Calculated properties

hexagonal tantalum diboride (TaB2) (P6/mmm) was studied in RPBE on rescaled r2SCAN geometries, where its formation energy equals -0.63 eV per atom. In the lab, TaB2 (P6/mmm) shows a formation enthalpy of -209.3 kJ/mol (298 K).

cubic zirconium(III) nitride (ZrN) (Fm-3m) was studied in RPBE on rescaled r2SCAN geometries, where its formation energy equals -1.55 eV per atom. When it is measured, the formation enthalpy is -365.3 kJ/mol, or -1.893 eV/atom (298 K, NIST-JANAF thermochemical tables).

orthorhombic AlCu3 (Pmmn) was studied in r2SCAN+rVV10//rev-vdW-DF2, where its formation energy equals -0.20 eV per atom. Measurements on AlCu3 (phase not stated) find a formation enthalpy of -16.8 kcal/mol (298 K).

monoclinic niobium(V) chloride (NbCl5) (C2/m) was studied in r2SCAN+rVV10//rev-vdW-DF2 (remark: not checked against measurements; has imaginary modes), where its formation energy equals -1.58 eV per atom. In experiments on NbCl5 (C2/m), the formation enthalpy is -787 kJ/mol (298 K).